Simulation summary

Within DFT-PBEsol, Na₄SnSe₄ in P4̄2₁c is found to have a lattice constant a of 8.128 Å, a cell parameter along the c axis of 7.252 Å, a density of 3.650 g cm⁻³, a ⟨dNN⟩ of 2.704 Å and a closest atom–atom distance of 2.544 Å. In experiments on it, a = 8.167 Å (single crystal, 296 K, single-crystal X-ray diffraction). In experiments on Na4SnSe4 (tetragonal), the density is 3.607 g/cm³ (single crystal, calculated from X-ray cell).
Within r2SCAN+D3(BJ), TiP2O6F2 in P-3 is found to have a formation energy of -2.81 eV per atom.
Within DFT-HSE06, orthorhombic perovskite potassium niobium oxide (remark: doubtful) is found to have a harmonic mean of the directional hole effective masses of 1.540 m0.
A (001) thin film of Au₂Cu₃ (roughly 15 angstroms thick) was studied in DFT-PBEsol, where its lattice constant a equals 2.760 Å, its lattice parameter b equals 3.419 Å, its ⟨dNN⟩ equals 2.555 Å and its thickness d from the bottommost to the topmost atom equals 12.67 Å.
Within r2SCAN-L, an atomically thin sheet of SnZnSe₂ in P6₃mc (1L) (remark: doubtful) is found to have an E_vac − E_CBM of 4.78 eV.
Within r2SCAN+SOC, neutral antisite zinc on the calcium sublattice (Zn_{Ca}) in BaCaZnSb₂ in Cmc2₁ (30-atom supercell, referenced to the pure elements) (remark: doubtful: it includes the strain energy of another functional's geometry) is found to have a formation energy of 2.75 eV.
the Sc₄IrNi₂(0001) surface in R3̄m (film 14.4 angstroms in thickness) was studied in DFT-HSE06, where its theoretical VBM–CBM gap equals 0.00 eV.
Within DFT-HSE06, the (010) surface of MgPb2SSe2 in Imm2 (11.8 Å film) is found to have a theoretical VBM–CBM gap of 1.44 eV.
Si substituting for Ga in Sc3Ga in Pm-3m (25% Si) was studied in DFT-HSE06, where its electronic density of states near the Fermi level (within about 0.4 eV) equals 1.087 states/eV per atom.
Within r2SCAN+D3(BJ), a copper dopant on a silver site (Cu_{Ag}) in Ca₂Pd₂Ag in C2/m (1 out of 6) is found to have a substitution energy E_sub of 0.22 eV.
Within PET-MAD-S 1.6 (machine-learned potential), a selenium dopant on a phosphorus site (Se_{P}) (site 1 of 2) in In₆P₂As₃Sb in C2 (1 out of 6) is found to have a substitution energy E_sub of -0.61 eV.
Within DFT-PBEsol, a neutral aluminum vacancy defect (Vac_{Al}) (site 1 of 3) in ScGa₄Al₃N₈ in Cm (32-atom host supercell) (remark: doubtful: the cell, or its vacuum, may be too small for this result) is found to have a total spin magnetic moment of the cell of 1 Bohr magnetons and a highest spin moment of any atom of 0.265 Bohr magnetons.